Relaxed structures from a DFT study of Ti on Al's site in LaAlO3 (R-3c)

They can include metastable forms and reference structures, such as a clean host or a free molecule. Learned potentials proposed many of the starting structures, and made any amorphous part.

A periodic cell (Al15La16O48Ti, charge -3), relaxed in HSE06 with forces of up to 0.11 eV/Å left:
80
Lattice="-5.3688 3.0997 8.7405 -5.3688 -3.0997 -8.7405 0 -6.1993 8.7405" pbc="T T T"
La -5.386 -3.085 -5.482
O -5.207 -4.561 -3.411
O -6.696 -2.33 -3.292
O -4.006 -2.158 -3.152
Al -5.352 -3.107 -2.194
O -6.702 -4.048 -1.223
La -5.387 -6.224 -1.075
O -4.022 -3.876 -1.099
La -8.037 -1.567 -1.128
La -2.653 -1.507 -1.09
O -5.514 -1.639 -0.987
O -2.498 -2.987 0.932
O -5.204 -7.529 1.014
O -7.883 -3.028 0.966
O -6.722 -5.402 1.092
La -5.367 -3.092 1.074
O -9.309 -0.838 1.12
O -4.042 -0.778 1.083
O -4.016 -5.178 1.245
O -6.685 -0.609 1.214
O -1.433 -0.56 1.309
Al -5.37 -6.157 2.2
Al -8.025 -1.569 2.194
Al -2.705 -1.55 2.194
O -6.723 -7.154 3.149
O -4.025 -2.524 3.131
O -9.386 -2.518 3.156
O -4.031 -6.956 3.297
La -8.063 -4.662 3.261
La -2.669 -4.651 3.271
O -6.704 -2.325 3.279
O -1.344 -2.325 3.277
La -5.371 0.015 3.268
O -5.547 -4.738 3.415
O -8.204 -0.087 3.39
O -2.879 -0.099 3.429
Al -5.369 -3.101 4.361
O -7.851 -6.102 5.289
O -2.53 -6.116 5.331
O -5.188 -1.467 5.31
O -9.391 -3.879 5.442
O -4.031 -3.875 5.441
La -8.069 -1.548 5.449
O -6.704 0.753 5.418
La -5.363 -6.215 5.456
La -2.67 -1.539 5.461
O -6.712 -3.675 5.592
O -1.35 -3.686 5.567
O -4.009 0.948 5.569
Al -8.033 -4.651 6.527
Al -2.713 -4.629 6.528
Al -5.369 -0.043 6.519
O -9.299 -5.649 7.405
O -4.055 -5.587 7.505
O -6.722 -1.022 7.474
O -6.694 -5.421 7.637
O -1.436 -5.362 7.611
O -4.015 -0.793 7.629
La -5.372 -3.106 7.653
O -5.541 1.337 7.693
O -8.243 -3.209 7.785
O -2.858 -3.167 7.754
Al -5.37 -6.197 8.731
Al -8.052 -1.549 8.731
Al -2.686 -1.548 8.732
O -5.217 -4.558 9.707
La -8.092 -4.687 9.814
La -2.694 -4.63 9.839
O -6.716 -2.323 9.821
La -5.349 0.033 9.793
O -4.035 -2.145 9.948
Al -5.384 -3.092 10.916
O -6.726 -4.045 11.874
O -4.038 -3.871 12.012
O -5.531 -1.646 12.139
Al -8.053 -4.652 13.1
Al -2.684 -4.649 13.1
Al -5.369 -0.003 13.101
La -5.354 -3.125 14.214
Ti -5.366 -3.098 17.471

A periodic cell (Al15La16O48Ti, charge -3, net moment 2 μB), relaxed in HSE06:
80
Lattice="-5.3688 3.0997 8.7405 -5.3688 -3.0997 -8.7405 0 -6.1993 8.7405" pbc="T T T"
La -5.388 -3.102 -5.513
Al -2.685 -1.55 -4.369
O -6.707 -2.507 -3.408
O -4.029 -2.313 -3.281
O -5.207 -4.735 -3.149
Al -5.359 -3.091 -2.194
O -5.536 -1.463 -1.22
La -5.375 -6.18 -1.087
O -6.699 -3.88 -1.095
La -8.053 -1.558 -1.094
La -2.647 -1.535 -1.06
O -4.013 -3.679 -0.978
Al -2.685 -4.65 0.001
Al -5.37 0 0.001
Ti -0.001 0 0.001
O -6.728 -5.624 0.951
O -9.318 -1.121 0.976
O -4.066 -0.974 0.984
O -4.037 -5.382 1.096
La -5.367 -3.106 1.077
O -6.711 -0.766 1.089
O -2.53 -3.204 1.225
O -1.44 -0.809 1.157
O -5.163 -7.741 1.331
O -7.834 -3.239 1.254
Al -5.367 -6.164 2.212
Al -8.034 -1.575 2.195
Al -2.714 -1.567 2.208
O -5.559 -4.541 3.144
O -8.255 0.106 3.121
O -2.865 0.085 3.172
O -6.719 -6.965 3.29
La -8.069 -4.662 3.279
La -2.667 -4.652 3.283
O -9.385 -2.346 3.293
O -4.027 -2.343 3.286
La -5.376 0.015 3.267
O -1.349 -2.155 3.42
O -6.701 -2.112 3.419
O -4.012 -6.721 3.462
Al -5.37 -3.1 4.371
Al -0.001 -3.1 4.371
Al -2.685 1.55 4.371
O -4.038 -4.087 5.324
O -9.391 -4.044 5.322
O -6.727 0.522 5.281
O -1.355 -3.853 5.45
La -5.365 -6.217 5.477
O -6.711 -3.857 5.456
La -8.071 -1.547 5.458
La -2.671 -1.538 5.463
O -4.02 0.766 5.452
O -7.875 -6.285 5.57
O -2.484 -6.306 5.621
O -5.179 -1.659 5.6
Al -8.026 -4.633 6.534
Al -2.705 -4.625 6.548
Al -5.372 -0.035 6.53
O -5.575 1.541 7.412
O -8.21 -2.995 7.517
O -2.905 -2.96 7.488
O -9.299 -5.391 7.586
O -6.702 -0.818 7.646
O -4.028 -5.433 7.653
La -5.374 -3.093 7.665
O -6.674 -5.226 7.758
O -1.421 -5.08 7.766
O -4.012 -0.576 7.792
Al -2.685 -1.55 8.741
O -6.727 -2.522 9.719
La -8.093 -4.664 9.802
La -2.685 -4.642 9.835
O -4.04 -2.32 9.837
La -5.366 -0.022 9.831
O -5.203 -4.737 9.962
Al -5.381 -3.109 10.936
O -5.532 -1.465 11.891
O -6.71 -3.888 12.023
O -4.033 -3.694 12.149
La -5.351 -3.098 14.255

A periodic cell (Al15La16O48Ti, charge +1), relaxed in DD-RSH-CAM:
80
Lattice="-5.3688 3.0997 8.7405 -5.3688 -3.0997 -8.7405 0 -6.1993 8.7405" pbc="T T T"
La -5.369 -3.098 -5.407
Al -2.685 -1.55 -4.369
O -5.2 -4.641 -3.284
O -6.788 -2.462 -3.276
O -4.105 -2.176 -3.265
Al -5.369 -3.1 -2.185
La -5.363 -6.137 -1.11
O -6.642 -4.011 -1.106
O -3.958 -3.751 -1.095
La -8.004 -1.585 -1.109
O -5.521 -1.56 -1.084
La -2.741 -1.573 -1.109
Al -2.686 -4.65 0.001
Al -5.37 0 0.001
Ti -0.001 0 0.001
O -5.156 -7.728 1.093
O -6.783 -5.578 1.078
O -4.1 -5.256 1.116
O -7.872 -3.102 1.094
La -5.37 -3.101 1.109
O -2.503 -3.075 1.068
O -9.485 -0.955 1.103
O -4.121 -0.915 1.105
O -6.806 -0.623 1.09
O -1.452 -0.589 1.118
Al -5.365 -6.184 2.197
Al -8.042 -1.562 2.197
Al -2.7 -1.554 2.197
O -6.632 -7.141 3.254
O -3.946 -6.822 3.292
O -5.557 -4.655 3.291
La -8.048 -4.644 3.284
La -2.691 -4.646 3.285
O -9.307 -2.487 3.281
O -3.945 -2.493 3.269
O -6.622 -2.175 3.281
O -1.252 -2.176 3.267
O -8.239 -0.004 3.276
La -5.367 -0.006 3.284
O -2.871 -0.015 3.303
Al -5.37 -3.1 4.371
Al -0.001 -3.1 4.371
Al -2.685 1.55 4.371
O -7.868 -6.185 5.439
O -6.793 0.622 5.45
La -5.373 -6.194 5.458
O -2.501 -6.195 5.466
O -9.487 -4.024 5.476
O -4.118 -4.025 5.461
O -6.794 -3.707 5.473
O -1.432 -3.713 5.462
La -8.048 -1.553 5.457
La -2.691 -1.557 5.458
O -5.182 -1.545 5.452
O -4.108 0.941 5.488
Al -8.038 -4.646 6.545
Al -2.697 -4.638 6.545
Al -5.374 -0.016 6.546
O -9.287 -5.61 7.624
O -6.618 -5.284 7.637
O -1.254 -5.244 7.639
La -5.369 -3.1 7.633
O -2.867 -3.097 7.648
O -6.639 -0.944 7.627
O -5.583 1.528 7.649
O -3.933 -5.578 7.653
O -8.236 -3.125 7.675
O -3.956 -0.622 7.664
Al -2.685 -1.55 8.742
O -5.218 -4.64 9.827
O -6.782 -2.449 9.837
O -4.098 -2.189 9.848
La -7.998 -4.627 9.851
La -2.735 -4.614 9.851
La -5.377 -0.062 9.853
Al -5.37 -3.1 10.927
O -6.634 -4.024 12.007
O -3.952 -3.738 12.018
O -5.54 -1.56 12.026
La -5.37 -3.103 14.15

A periodic cell (Al15La16O48Ti, net moment 1 μB), relaxed in DD-RSH-CAM with forces of up to 0.11 eV/Å left:
80
Lattice="-5.3688 3.0997 8.7405 -5.3688 -3.0997 -8.7405 0 -6.1993 8.7405" pbc="T T T"
La -5.378 -3.097 -5.47
Al -2.687 -1.554 -4.371
O -5.202 -4.64 -3.295
O -6.786 -2.463 -3.282
O -4.102 -2.178 -3.265
Al -5.368 -3.104 -2.196
La -5.362 -6.153 -1.091
O -6.641 -4.023 -1.116
O -3.956 -3.752 -1.1
La -8.014 -1.582 -1.101
O -5.531 -1.566 -1.088
La -2.725 -1.571 -1.09
Al -2.687 -4.654 -0.001
Al -5.371 -0.004 -0.001
Ti -0.002 -0.004 0
O -5.116 -7.654 1.113
O -6.79 -5.583 1.069
O -4.095 -5.219 1.134
O -7.849 -3.121 1.1
La -5.373 -3.105 1.105
O -2.495 -3.077 1.052
O -9.457 -1.017 1.109
O -4.159 -0.934 1.121
O -6.814 -0.615 1.077
O -1.537 -0.584 1.149
Al -5.363 -6.179 2.196
Al -8.046 -1.569 2.19
Al -2.711 -1.556 2.196
O -6.64 -7.156 3.242
O -3.945 -6.797 3.319
La -8.06 -4.656 3.283
O -5.585 -4.657 3.293
La -2.675 -4.654 3.287
O -9.295 -2.506 3.292
O -3.938 -2.521 3.265
O -6.613 -2.158 3.279
O -1.245 -2.181 3.256
O -8.257 0 3.262
La -5.374 0.006 3.283
O -2.898 -0.031 3.332
Al -5.371 -3.104 4.37
Al -0.002 -3.104 4.37
Al -2.687 1.546 4.37
O -7.843 -6.177 5.407
O -1.447 -3.702 5.448
O -5.158 -1.55 5.447
O -6.796 0.59 5.42
La -5.367 -6.213 5.456
O -2.484 -6.208 5.477
O -9.497 -4.027 5.483
O -4.129 -4.05 5.46
O -6.804 -3.686 5.474
La -8.068 -1.553 5.452
La -2.681 -1.553 5.456
O -4.101 0.948 5.497
Al -8.031 -4.651 6.543
Al -2.697 -4.639 6.549
Al -5.38 -0.028 6.543
O -9.205 -5.623 7.59
O -6.583 -5.274 7.619
O -1.285 -5.19 7.63
La -5.369 -3.103 7.634
O -2.893 -3.086 7.639
O -6.647 -0.989 7.605
O -5.626 1.447 7.627
O -3.928 -5.592 7.662
O -8.247 -3.13 7.687
O -3.952 -0.625 7.67
Al -2.687 -1.554 8.74
La -8.019 -4.636 9.83
O -5.212 -4.641 9.827
La -2.728 -4.625 9.839
O -6.786 -2.456 9.839
La -5.381 -0.054 9.83
O -4.101 -2.184 9.855
Al -5.374 -3.104 10.935
O -6.64 -4.029 12.004
O -3.956 -3.745 12.021
O -5.54 -1.567 12.034
La -5.363 -3.111 14.209

A periodic cell (Al15La16O48Ti, charge -1, net moment 2 μB), relaxed in DD-RSH-CAM:
80
Lattice="-5.3688 3.0997 8.7405 -5.3688 -3.0997 -8.7405 0 -6.1993 8.7405" pbc="T T T"
La -5.372 -3.073 -5.505
Al -2.685 -1.55 -4.369
O -4.122 -2.271 -3.357
O -6.793 -2.515 -3.299
O -5.242 -4.724 -3.172
Al -5.357 -3.104 -2.191
O -5.494 -1.491 -1.188
La -5.373 -6.186 -1.08
O -3.926 -3.674 -1.074
La -8.028 -1.551 -1.096
La -2.664 -1.528 -1.063
O -6.61 -3.937 -1.023
Al -2.685 -4.65 0.001
Al -5.37 0 0.001
Ti -0.001 0 0.001
O -6.813 -5.638 1.048
O -4.124 -5.324 1.031
O -6.821 -0.698 0.996
La -5.371 -3.113 1.087
O -9.417 -1.126 1.119
O -4.189 -0.985 1.111
O -1.6 -0.702 1.06
O -7.863 -3.214 1.222
O -2.553 -3.17 1.185
O -5.188 -7.724 1.311
Al -5.367 -6.166 2.213
Al -8.03 -1.574 2.201
Al -2.717 -1.556 2.205
O -5.529 -4.561 3.174
O -8.21 0.09 3.153
O -2.836 0.066 3.211
La -8.062 -4.659 3.288
La -2.661 -4.64 3.273
O -6.593 -2.093 3.306
O -1.223 -2.116 3.284
La -5.367 0.03 3.276
O -6.63 -7.023 3.364
O -3.929 -6.719 3.366
O -9.259 -2.42 3.399
O -3.912 -2.413 3.372
Al -5.37 -3.099 4.371
Al -0.001 -3.1 4.371
Al -2.686 1.55 4.371
O -1.48 -3.782 5.343
O -4.146 -4.105 5.437
O -6.827 -3.786 5.372
O -6.811 0.519 5.377
O -4.108 0.821 5.38
O -7.902 -6.266 5.531
La -5.372 -6.23 5.468
O -9.517 -4.085 5.458
La -8.078 -1.559 5.468
La -2.674 -1.542 5.453
O -2.528 -6.289 5.59
O -5.209 -1.639 5.57
Al -8.022 -4.644 6.538
Al -2.71 -4.625 6.541
Al -5.373 -0.034 6.529
O -5.552 1.524 7.431
O -2.876 -2.985 7.519
O -6.551 -5.214 7.631
O -1.322 -5.074 7.623
O -8.187 -3.03 7.557
O -9.14 -5.496 7.682
O -3.918 -5.501 7.747
La -5.369 -3.087 7.658
O -6.616 -0.876 7.711
O -3.926 -0.561 7.693
Al -2.685 -1.55 8.742
La -8.077 -4.672 9.805
La -2.712 -4.646 9.838
O -6.814 -2.527 9.817
O -4.13 -2.261 9.766
La -5.368 -0.013 9.823
O -5.246 -4.71 9.931
Al -5.382 -3.096 10.933
O -5.497 -1.476 11.915
O -3.946 -3.685 12.04
O -6.617 -3.929 12.099
La -5.365 -3.131 14.246

A periodic cell (Al15La16O48Ti, charge -3), relaxed in DD-RSH-CAM:
80
Lattice="-5.3688 3.0997 8.7405 -5.3688 -3.0997 -8.7405 0 -6.1993 8.7405" pbc="T T T"
La -5.386 -3.086 -5.481
O -5.214 -4.564 -3.403
O -6.695 -2.332 -3.291
O -4.008 -2.165 -3.158
Al -5.351 -3.105 -2.192
O -6.702 -4.043 -1.22
La -5.389 -6.225 -1.08
O -4.023 -3.877 -1.098
La -8.036 -1.569 -1.121
La -2.648 -1.508 -1.091
O -5.508 -1.637 -0.992
O -2.501 -2.991 0.936
O -5.201 -7.517 1.019
O -7.887 -3.034 0.971
O -6.725 -5.398 1.096
La -5.37 -3.087 1.068
O -9.305 -0.839 1.126
O -4.04 -0.776 1.083
O -4.016 -5.177 1.242
O -6.682 -0.616 1.209
O -1.432 -0.564 1.323
Al -5.369 -6.158 2.199
Al -8.027 -1.568 2.192
Al -2.702 -1.547 2.195
O -4.027 -2.515 3.132
O -6.726 -7.149 3.153
O -9.386 -2.512 3.164
O -4.03 -6.956 3.3
La -8.067 -4.657 3.263
La -2.665 -4.652 3.271
O -6.705 -2.326 3.277
O -1.345 -2.327 3.281
La -5.375 0.019 3.268
O -5.539 -4.733 3.406
O -8.196 -0.084 3.389
O -2.878 -0.095 3.43
Al -5.368 -3.1 4.361
O -7.853 -6.106 5.289
O -2.541 -6.118 5.331
O -5.196 -1.468 5.314
O -9.391 -3.876 5.439
O -4.03 -3.875 5.442
O -6.704 0.752 5.416
La -5.361 -6.216 5.456
La -8.071 -1.55 5.452
La -2.672 -1.543 5.461
O -6.708 -3.685 5.588
O -1.351 -3.688 5.561
O -4.006 0.945 5.565
Al -8.034 -4.652 6.525
Al -2.71 -4.63 6.53
Al -5.37 -0.043 6.521
O -9.299 -5.644 7.393
O -4.057 -5.581 7.509
O -6.722 -1.022 7.479
O -6.696 -5.423 7.638
O -1.437 -5.36 7.602
O -4.013 -0.798 7.627
La -5.373 -3.108 7.652
O -5.538 1.323 7.691
O -8.241 -3.208 7.783
O -2.853 -3.163 7.75
Al -5.37 -6.197 8.731
Al -8.053 -1.55 8.731
Al -2.685 -1.548 8.732
O -5.222 -4.56 9.711
La -8.1 -4.685 9.82
La -2.692 -4.63 9.837
O -6.714 -2.324 9.818
La -5.35 0.034 9.799
O -4.035 -2.154 9.943
Al -5.384 -3.093 10.914
O -6.725 -4.041 11.877
O -4.037 -3.869 12.01
O -5.524 -1.64 12.127
Al -8.052 -4.652 13.101
Al -2.684 -4.65 13.1
Al -5.368 -0.004 13.101
La -5.361 -3.119 14.211
Ti -5.366 -3.099 17.469

A periodic cell (Al15La16O48Ti, charge -3, net moment 2 μB), relaxed in DD-RSH-CAM:
80
Lattice="-5.3688 3.0997 8.7405 -5.3688 -3.0997 -8.7405 0 -6.1993 8.7405" pbc="T T T"
La -5.359 -3.089 -5.437
Al -2.685 -1.55 -4.369
O -6.73 -2.395 -3.293
O -4.051 -2.307 -3.286
O -5.31 -4.672 -3.239
Al -5.367 -3.103 -2.181
La -5.38 -6.175 -1.094
O -6.682 -3.899 -1.078
O -4.001 -3.805 -1.074
La -8.032 -1.571 -1.096
La -2.706 -1.557 -1.114
O -5.422 -1.533 -1.122
Al -2.685 -4.65 0.001
Al -5.37 0 0.001
Ti -0.001 0 0.002
O -6.742 -5.498 1.071
O -4.048 -5.381 1.088
O -7.972 -3.151 1.144
La -5.366 -3.098 1.093
O -2.619 -3.117 1.121
O -9.359 -0.925 1.12
O -6.72 -0.753 1.089
O -4.058 -0.843 1.077
O -1.416 -0.744 1.116
O -5.297 -7.714 1.212
Al -5.367 -6.178 2.205
Al -8.032 -1.569 2.204
Al -2.696 -1.551 2.197
O -5.434 -4.616 3.244
O -8.11 0.029 3.245
O -6.693 -6.982 3.312
O -3.998 -6.879 3.329
La -8.054 -4.654 3.281
La -2.683 -4.643 3.278
O -9.352 -2.371 3.317
O -3.999 -2.348 3.295
O -6.677 -2.25 3.307
O -1.307 -2.245 3.293
La -5.366 0.001 3.276
O -2.744 0.027 3.253
Al -5.37 -3.1 4.371
Al -0.001 -3.1 4.371
Al -2.686 1.549 4.371
O -6.741 -3.852 5.446
O -4.062 -3.95 5.435
O -1.387 -3.828 5.427
O -6.743 0.679 5.414
O -4.045 0.782 5.432
O -7.996 -6.227 5.489
La -5.372 -6.199 5.47
O -2.629 -6.229 5.497
O -9.433 -3.955 5.45
La -8.055 -1.557 5.465
O -5.305 -1.584 5.499
La -2.687 -1.546 5.46
Al -8.043 -4.649 6.546
Al -2.707 -4.631 6.539
Al -5.372 -0.022 6.537
O -5.442 1.514 7.531
O -9.324 -5.457 7.625
O -1.379 -5.275 7.622
O -8.12 -3.083 7.621
La -5.374 -3.103 7.647
O -2.768 -3.049 7.598
O -6.682 -5.357 7.666
O -4.019 -5.445 7.655
O -6.691 -0.818 7.655
O -3.998 -0.702 7.673
Al -2.685 -1.55 8.741
La -2.706 -4.629 9.838
O -6.737 -2.395 9.816
O -4.059 -2.301 9.819
La -5.359 -0.024 9.84
O -5.317 -4.667 9.865
La -8.035 -4.642 9.856
Al -5.372 -3.097 10.924
O -6.689 -3.894 12.027
O -4.008 -3.805 12.034
O -5.429 -1.527 11.981
La -5.381 -3.114 14.176
